DFT results

Crystal; Symmetry; Functional; Average volume per atom [Å³ per atom]; measured
Li2AgAsO4; #121; r²SCAN; 12; -
Rb2CoCrS4 (rubidium cobalt chromium sulfide); #70; r2SCAN+rVV10; 26; -
Fe2RuGe (iron ruthenium germanide); #47; r²SCAN; 13; -
Rb3Ge2TaO8; #164; r²SCAN; 16; -
YNi2Si2 (yttrium nickel silicide); #139; r²SCAN; 15; volume = 14.97 Å³/atom (diffraction)
MoPt2Ge2Si; #26; r²SCAN; 16; -
MnV2S6 (manganese vanadium sulfide); #12; r2SCAN+rVV10; 18; -
C5H2BrI2N; #62; r2SCAN+rVV10; 18; -
FrV5Te8; C2/m; r2SCAN+rVV10; 27; -
Sr2LaInTe4 (strontium lanthanum indium telluride); #10; r2SCAN+rVV10; 36; -
PbNiMo2O8 (lead nickel molybdenum oxide); #164; r2SCAN+U; 16; -
CuCrVS4 (copper chromium vanadium sulfide); #74; r²SCAN; 17; -
Li8ZrO6 (lithium zirconium oxide); #148; r²SCAN; 9; -
U2O3Cl4; #12; r2SCAN+rVV10; 23; -
HoNiGe2 (holmium nickel germanide); #63; r²SCAN; 17; -
K3Ho2YSe6 (potassium holmium yttrium selenide); #12; r2SCAN+rVV10; 28; -
Y2IrPt3Ge4 (yttrium iridium platinum germanide); #115; r²SCAN; 18; -
Na3Sc2TiS6 (sodium scandium titanium sulfide); #12; r²SCAN; 20; -
Sr3SnS4; Pmmm; r2SCAN+rVV10; 27; -
K3SbS3 (potassium thioantimonite); #198; r2SCAN+rVV10; 30; -
CsK2O (cesium potassium oxide); #2; r2SCAN+rVV10; 43; -
SrPt3Rh4O12 (strontium platinum rhodium oxide); #204; r²SCAN; 11; -
Li2Ag4InGa; P4/mmm; r²SCAN; 17; -
Li3CrH2O2; #65; r²SCAN; 8; -